Computed values

crystal & space group & case & functional & remark & result & observed \\
\hline
MgZr₂O₅ & No. 63 & - & r2SCAN meta-GGA & - & density 4.42 g/cm³; energy above competing phases 54 meV/atom; cohesive energy 6.91 eV/atom & - \\
Mg₃FeO₄ & No. 12 & temperature: 300 & Boltzmann equation in the hybrid HSE06 & - & mean width of the phonons, as a share of their frequency, at 300 K by the Boltzmann equation in HSE06 1.40 %; share of the lattice thermal conductivity that is tunnelling between modes at 300 K by the Boltzmann equation in HSE06 3.51 % & - \\
Os3Ge7 & Im-3m & - & r2SCAN meta-GGA & - & width of the hyperbolic range of photon energy 0.00 eV; chroma C* 6; lightness L* 66.1; redness a* 2; yellowness b* -6; least plasma energy over polarisations 2.87 eV & - \\
Mg₄MnTe₅ & No. 82 & - & r²SCAN+rVV10 & - & bulk modulus 39 GPa & - \\
LuVO₃ perovskite & - & - & r²SCAN+U & - & net moment 0.40 μB/atom & - \\
CaIn & No. 139 & - & r²SCAN+rVV10 & - & shear modulus 25 GPa; Young's modulus 62 GPa & - \\
MgSiO₃ (magnesium metasilicate) & No. 60 & - & r2SCAN meta-GGA & - & electronic permittivity by r2SCAN 2.68 & MgSiO3 (Pbca): electronic permittivity 2.76 (along a, 60 K, polarised infrared reflectance) \\
Nb₂VB₆ & No. 191 & - & r²SCAN+rVV10 & - & plasma frequency along a 6.93 eV; plasma frequency along b 6.93 eV; plasma frequency along c 6.12 eV; highest plasma frequency of any direction 6.93 eV & - \\
YAlO3 & Pnma & (121) surface & r2SCAN meta-GGA & - & ionization energy 6.65 eV & - \\
LiNiNbO₄ & No. 95 & - & Boltzmann equation in r²SCAN+U & without scattering by spins & ratio of the best direction's lattice thermal conductivity to the worst's at 300 K by the Boltzmann equation in r2SCAN+U 1.05; lattice thermal conductivity in its worst direction at 300 K by the Boltzmann equation in r2SCAN+U 4.84 W/(m K); mean lattice thermal conductivity in r2SCAN+U at 300 K 4.92 W/(m K) & - \\
SmTmO₃ & No. 62 & - & PBE0 & - & density 8.71 g/cm³; energy above competing phases 51 meV/atom & - \\
Y₃SbSe₂ & No. 71 & - & r2SCAN meta-GGA & - & calculated band gap 0.00 eV & - \\
YMoN₂ & No. 2 & - & DD-RSH-CAM with spin-orbit coupling & - & calculated band gap 0.48 eV & - \\
NiWO4 & P2/c & - & r²SCANh & - & calculated band gap 3.57 eV & band gap 3.0 eV (monoclinic wolframite, powder, 300 K, optical absorption) \\
wurtzite cadmium(II) sulfide & No. 186 & - & HSE06 hybrid DFT & - & volume 25.5 Å³/atom & volume 25.12 Å³/atom (diffraction) \\
Ga₄SnSb₂Se & No. 82 & (211) face & r²SCAN+rVV10 & - & surface energy 0.67 J/m2 & - \\
CaSnSe2 & P4/mmm & - & r²SCAN+rVV10 & - & net moment 0.00 μB/atom & - \\
LaAuO₂ & No. 166 & (01-12) face & r2SCAN meta-GGA & - & surface energy 0.57 J/m2 & - \\
Mg(SH)I & P63mc & - & r2SCAN meta-GGA & - & volume 23.6 Å³/atom & - \\
ordered CdSe₀.₂S₀.₈ & No. 36 & wavelength: 850, thickness: 600, diameter: 5, bias: 1.2, gap: HSE06, bands: hse06 & HSE06, with r²SCAN's spin-orbit correction & - & calculated band gap in the photodiode 2.04 eV & - \\
Li₂SrGeO₄ (lithium strontium germanate) & No. 121 & - & r2SCAN meta-GGA & - & lattice thermal conductivity along a at 300 K by the Boltzmann equation in r2SCAN 5.77 W/(m K); lattice thermal conductivity along b at 300 K by the Boltzmann equation in r2SCAN 5.77 W/(m K); lattice thermal conductivity along c at 300 K by the Boltzmann equation in r2SCAN 4.93 W/(m K); free path beyond which half of the heat is carried at 300 K by the Boltzmann equation in r2SCAN 19.5 nm; mean lattice thermal conductivity with one isotope of each element at 300 K by the Boltzmann equation in r2SCAN 5.56 W/(m K); share of the heat-carrying phonons' scattering that is by four-phonon collisions at 300 K by the Boltzmann equation in r2SCAN 6.0 % & - \\
La4Ni3O8 & I4/mmm & - & Boltzmann equation in r²SCAN+U & - & share of the lattice thermal conductivity that is tunnelling between modes at 300 K by the Boltzmann equation in r2SCAN+U 9.00 %; mean width of the phonons, as a share of their frequency, in r2SCAN+U at 300 K 2.9 % & - \\
TeSe & No. 1 & - & r²SCAN+rVV10 & - & volume 30.2 Å³/atom & - \\
Th₃OsTe₂ & No. 62 & - & HSE06 hybrid DFT & - & net moment 0.00 μB/atom & - \\